Calculations on MoTa3 (P4/mmm) with MACE-MPA-0 (machine-learned potential) yield a mixing energy relative to Mo and Ta in the Im-3m structure of -68.29 meV/atom.
Calculations on ZnMg2O3 (Immm) with DFT (PBE) yield a ΔHf of -2.26 eV/atom.
With DFT (PBE), we obtain for the (100) HfO2 surface (Pca21) (10.5 Å thick layer) (remark: doubtful: the cells may differ in a second way, such as a distortion that only some of them made, so their differences needn't come from the stated change) a surface energy of 1.25 J/m².
With DFT (PBE), we obtain for GeAs3 (Im-3m) a G_Hill of 52.55 GPa and an E_Hill of 127.8 GPa.
With BLYP, we obtain for a neutral Nb-on-Ta antisite (6-fold site) in Ta2NbN3 (P-6) (36-atom cell) a density of states N(E) averaged over approximately EF ± 0.4 eV of 0.126 states/eV per atom.
With DFT (PBE), we obtain for V substituting for Si (site 1 of 2) in alpha-Si3N4 (P31c) (1 in 12) a calculated largest energy gap near the Fermi level of 1.488 eV and a calculated energy of the lowest unoccupied state relative to the highest occupied state of 0.274 eV. Measurements on undoped Si3N4 (P31c) find an optical gap of 5.6 eV (powder, diffuse reflectance edge).
Calculations on the (110) surface of zinc-blende AlAs (F-43m) (14.2 Å film) with DFT (PBE) yield an E_vac − E_VBM of 5.31 eV. When AlAs (F-43m) is measured, the ionisation energy is 6 eV.
With DFT (PBEsol), we obtain for AuCu3-type Tl3La a unit cell dimension a of 4.790 Å. Experimentally, it has a = 4.799 Å (experimental value quoted from Havinga et al. 1970).
With DFT (LDA), we obtain for the (001) fcc Ru surface (16.9 Å thick layer) a work function of 4.97 eV. When Ru (P63/mmc) is measured, the work function is 5.52 eV ((001) face, macroscopic work function).
With DFT (PBEsol), we obtain for Fe3VTi2 (P-3m1) a volumetric mass density of 7.236 g/cc, an average nearest-neighbour interatomic distance of 2.473 Å, a unit cell dimension a of 4.080 Å, a c-axis lattice parameter of 5.001 Å, an average distance from Ti to its 8 nearest neighbors of 2.503 Å and an average distance from V to its 8 nearest neighbors of 2.493 Å.
With rVV10, we obtain for a neutral V_Na center in NaPF6 (R-3) (supercell size: 32 atoms) a total spin magnetic moment of the cell of 1 μB and a maximum atom-resolved spin moment of 0.082 μB.
Calculations on a neutral V_C center (site 1 of 6) in SnSi5C6 (P3m1) (supercell size: 48 atoms) with DFT (PBEsol) yield a calculated largest energy gap near the Fermi level of 0.255 eV and a calculated energy of the lowest unoccupied state relative to the highest occupied state of 0.255 eV.
With PET-OMat-S (machine-learned potential), we obtain for AlGa2InP4 (Aem2) a ΔHf of -0.42 eV/atom.
With DFT (PBEsol), we obtain for the (100) SnSrP surface (P4/nmm) (4.3 Å thick layer) a density of states N(E) averaged over approximately EF ± 0.2 eV of 0.347 states/eV per atom.
Calculations on the (0001) Rh3W surface (P63/mmc) (6.6 Å thick layer) with PET-OMAD-S (machine-learned potential) yield a surface energy of 2.50 J/m².
With SevenNet-0 (machine-learned potential), we obtain for Zn4MgCdSe6 (P3m1) an elastic stiffness constant C44 of 14.98 GPa, a largest normal-mode wavenumber at the simulation cell's Brillouin-zone center of 279.9 cm⁻¹ and a CdZn5Se6–CdMg5Se6 mixing energy (P3m1 endmembers as reference) of 5.439 meV/atom.